| Formula | Symmetry | System | Method | Remark | Result | experiment |
|---|---|---|---|---|---|---|
| monoclinic MoNbVSi<sub>6</sub> | P2 | - | DFT-LDA | doubtful: the k-mesh, or the interpolation on it, may be too coarse | density of states within about 0.2 eV of the Fermi level 0.405 states/eV per atom | - |
| tetragonal ordered Sn<sub>0.75</sub>Ge<sub>0.25</sub> | P-4m2 | -2.4% biaxial (001) strain at constant perpendicular cell length | DFT (PBE) | - | density of states within about 0.2 eV of the Fermi level 0.076 states/eV per atom; energy relative to the unstrained cell 11.62 meV/atom; mean in-plane stress, positive in tension -2.454 GPa | - |
| orthorhombic Ni<sub>2</sub>GaAs | Pmc2<sub>1</sub> | - | DFT (PBEsol) | - | density of states within about 0.2 eV of the Fermi level 0.378 states/eV per atom | - |
| 1T-niobium(IV) selenide | - | - | GFN1-xTB (tight binding) | - | density of states within about 0.2 eV of the Fermi level 1.209 states/eV per atom; mean Fermi velocity 2.057 10⁵ m/s | - |
| hexagonal ordered CoP<sub>0.5</sub>As<sub>0.5</sub> | P-6m2 | - | DFT-LDA | - | density of states within about 0.2 eV of the Fermi level 0.591 states/eV per atom; mean Fermi velocity 4.863 10⁵ m/s | - |
| orthorhombic Sc<sub>3</sub>W<sub>3</sub>As<sub>2</sub> | Amm2 | at 2 gigapascals | DFT (PBE) | - | density of states within about 0.2 eV of the Fermi level 0.853 states/eV per atom | - |
| NiO (nickelous oxide) | - | two-dimensional structure, uniaxial strain of -2.4% in the sheet plane, transverse to the shortest primitive vector | WC | - | density of states within about 0.2 eV of the Fermi level 0.741 states/eV per atom; spin polarisation near the Fermi level -29.51 %; largest spin moment on one atom 0.774 μB | - |
| tetragonal ordered W<sub>0.5</sub>Mo<sub>0.5</sub>O<sub>3</sub> | P4/mmm | at 5 gigapascals | DFT-LDA | doubtful | density of states within about 0.2 eV of the Fermi level 0.088 states/eV per atom | - |
| tetragonal PtCd<sub>3</sub>Se<sub>3</sub>Te | P4/mmm | - | DFT (PBEsol) | doubtful | density of states within about 0.2 eV of the Fermi level 0.283 states/eV per atom | - |
| cubic ordered GaSb<sub>0.75</sub>As<sub>0.25</sub> | P-43m | - | revPBE+D3(BJ) | doubtful | density of states within about 0.2 eV of the Fermi level 0.017 states/eV per atom | - |
| monoclinic Cd<sub>2</sub>Si<sub>2</sub>P<sub>3</sub>I<sub>3</sub> | Cm | - | PBE+D2 | - | density of states within about 0.2 eV of the Fermi level 0.212 states/eV per atom | - |
| YZnIn | Imma | - | DFT (PBE) | - | density of states within about 0.2 eV of the Fermi level 0.828 states/eV per atom | - |
| B2 ruthenium monoaluminide | Pm-3m | lattice parameters set to RuGa values | rev-vdW-DF2 | - | density of states within about 0.2 eV of the Fermi level 0.832 states/eV per atom; mean Fermi velocity 5.396 10⁵ m/s; shear modulus (Hill average) 98.68 GPa; Young's modulus (Hill average) 251.0 GPa; elastic constant C11 289.8 GPa; elastic constant C12 130.1 GPa | unstrained RuAl (Pm-3m): shear modulus = 106 GPa (polycrystal, experimental column of Table 8), Young's modulus = 267 GPa |
| tetragonal MoGeNi | I4mm | lattice parameters set to MoGeSi values | DFT (PBE) | - | density of states within about 0.2 eV of the Fermi level 1.114 states/eV per atom; mean Fermi velocity 2.792 10⁵ m/s | - |
| tetragonal NaZnSb (sodium zinc antimonide) | P4/nmm | - | DFT (PBE) | doubtful | density of states within about 0.2 eV of the Fermi level 0.116 states/eV per atom | - |
| fluorite-type LaH2 | Fm-3m | - | DFT (PBE) | - | density of states within about 0.2 eV of the Fermi level 0.288 states/eV per atom; mean Fermi velocity 5.542 10⁵ m/s | - |